GGA-PBEsol predicts that ordered ZnSe₀.₅Te₀.₅ (P3m1, no. 156) (biaxial ε∥ = -1%, (112̄0) plane) has an atomic volume of 24.7 Å³/atom. GGA-PBEsol predicts that olivine-type magnesium thioaluminate (biaxial ε∥ = +2.25%, (010) plane) has an atomic volume of 19.5 Å³/atom. Measurements on unstrained MgAl2S4 (Pnma) find a volume of 19.10 Å³/atom (diffraction). PET-OMAD-S+D3(BJ) (machine-learned potential) gives Ga2 In1 N4 Y1 (R3m, no. 160) an atomic volume of 11.2 Å³/atom. GGA-PBE gives Nb3 O8 Zr1 (C222, no. 21) an atomic volume of 12.9 Å³/atom. GGA-PBE predicts that Bi2 Ga1 Tl1 (P4/mmm, no. 123) (pressure: 1.5 GPa) has an atomic volume of 28.6 Å³/atom. GGA-PBE predicts that B1 scandium(III) nitride has an atomic volume of 11.4 Å³/atom. In the lab, ScN (Fm-3m) shows a volume of 10.94 Å³/atom (diffraction). rev-vdW-DF2 gives Br2 Cl1 Cs1 Sc1 (P4/mmm, no. 123) (biaxial ε∥ = +1.5%, (110) plane) an atomic volume of 30.4 Å³/atom. PBE+D3(BJ) predicts that diantimony tritelluride (R3̄m, no. 166) (pressure: 2 GPa) has an atomic volume of 30.2 Å³/atom. Measurements on Sb2Te3 (R-3m) at ambient pressure find a volume of 31.97 Å³/atom (302 K, diffraction). GGA-PBE gives ordered Ge₁.₅Si₁.₅N₄ (C2, no. 5) (biaxial ε∥ = +1.2%, (010) plane) an atomic volume of 10.8 Å³/atom. PBE+D3 gives ordered AgI₀.₅Br₀.₅ (P4/mmm, no. 123) an atomic volume of 26.4 Å³/atom. GGA-PBEsol predicts that Hf2 Ni1 Pt1 Sn2 (R3m, no. 160) (biaxial ε∥ = -1.5%, (0001) plane) has an atomic volume of 19.3 Å³/atom. PW91 predicts that La1 Pb2 (P6/mmm, no. 191) has an atomic volume of 32.2 Å³/atom.